Simulation summary

* Mn6ZnGaN2 in Fm-3m: r²SCAN volume 12.2 Å³/atom
* AgMnCr$_4$S$_8$ in F$\bar{4}$3m: r²SCAN volume 18.6 Å³/atom
* Cu$_2$CdSiTeSe$_3$ in Cm: r²SCAN volume 23.7 Å³/atom
* Zr(HPO$_3$)$_2$ in P$\bar{3}$m1: r2SCAN+rVV10 volume 12.3 Å³/atom [lab value: volume = 12.89 Å³/atom (diffraction)]
* thortveitite-type Cd$_2$As$_2$O$_7$ in C2/m: r²SCAN volume 13.8 Å³/atom [lab value: volume = 13.55 Å³/atom (293 K, diffraction)]
* Pd(SeO3)2 in P21/c: r²SCAN volume 14.4 Å³/atom
* Yb$_2$Si$_2$O$_7$ in C2/m: r²SCAN volume 12.7 Å³/atom [lab value: volume = 12.62 Å³/atom (diffraction)]
* CdIn2Se4 in P-42m: r2SCAN+rVV10 volume 28.6 Å³/atom